crystal  symmetry  system  method  remark  highest Γ-point phonon frequency [cm-1]  observed
W4Se7Te  P3m1  -2.4% biaxial strain parallel to (0001)  PET-MAD-S 1.6+D3(BJ) (machine-learned potential)  without LO-TO splitting  318  -
CdS  P6_3mc  keeping the CdSe lattice  DFT-LDA  without LO-TO splitting  253  CdS (F-43m): highest zone-centre phonon = 246 cm⁻¹ (film, 4.1 nm, 100 K, in situ resonant Raman)
tetragonal InTe  I4/mcm  -  vdW-DF-C09  without LO-TO splitting  183  -
NiAs-type SnPt  -  -  CHGNet 0.3.0 (machine-learned potential)  doubtful: it relaxed to a cell whose proportions differ from the given one's by over 8%; without LO-TO splitting  112  -
Ge2Sn  P-3m1  -  DFT (PBE)  without LO-TO splitting  240  -
HfTiTe4  P-3m1  -  PBE+D3(BJ)  without LO-TO splitting  271  -
Pb2SSe  R-3m  P = 2 GPa  DFT (PBEsol)  without LO-TO splitting  197  -
Ag3Pd  I4/mmm  -  DFT (PBE)  without LO-TO splitting  174  -
GeSi3  Pmn2_1  biaxially strained by +1.5% in the (001) plane, cell otherwise fixed  DFT-LDA  without LO-TO splitting  488  Si0.75Ge0.25 (diamond-type random alloy, Fd-3m): highest zone-centre phonon = 502 cm⁻¹ (film, 300 K, Raman scattering)
wurtzite InSb  -  +3% biaxial strain parallel to (11-20)  DFT (PBE)  without LO-TO splitting  160  unstrained InSb (zincblende, F-43m): highest zone-centre phonon = 179.6 cm⁻¹ (300 K, polarized micro-Raman)
KHF2  I4/mcm  +2.4% biaxial strain in the (110) plane, other dimensions held  DFT-LDA  without LO-TO splitting  1733  unstrained KHF2 (I4/mcm): highest zone-centre phonon = 1450 cm⁻¹ (infrared absorption between 90 and 293 K)
AlYSc2N4  C2/m  -  DFT (PBE)  without LO-TO splitting  643  -
SiSn  Pmma  biaxially strained by -2.4% in the (001) plane, cell otherwise fixed  DFT (PBEsol)  without LO-TO splitting  446  -
HgCdSTe  P3m1  -2% biaxial strain parallel to (0001)  Stillinger-Weber (force field)  without LO-TO splitting  338  -
HfCu3TlSe4  P-43m  -  MACE-MPA-0 (machine-learned potential)  without LO-TO splitting  262  -
LaPb3  Pm-3m  on the lattice of LaSn3  AM05  without LO-TO splitting  146  -
GaInN2  R-3m  P = 16 GPa  optB88-vdW  without LO-TO splitting  600  -
LaRu3GeSi  P6/mmm  -  SevenNet-l3i5 (machine-learned potential)  without LO-TO splitting  448  -
ZrSi3  I4/mmm  -  DFT (PBE)  without LO-TO splitting  328  -
AlCoRuTa  P4mm  -  PET-OMat-S (machine-learned potential)  without LO-TO splitting  358  -
c-Si  -  -  WC  without LO-TO splitting  508  highest zone-centre phonon = 519.5 cm⁻¹ (diamond, Raman)
NbHfN2  Cm  -  PET-MAD-S 1.6 (machine-learned potential)  without LO-TO splitting  558  -
rock-salt ScN  Fm-3m  -  DFT (PBE)  without LO-TO splitting  283  ScN (Fm-3m): highest zone-centre phonon = 340.7 cm⁻¹ (film, spectroscopic ellipsometry)
vacancy-ordered double perovskite PdCs2I6  -  -  DFT (PBEsol)  without LO-TO splitting  201  -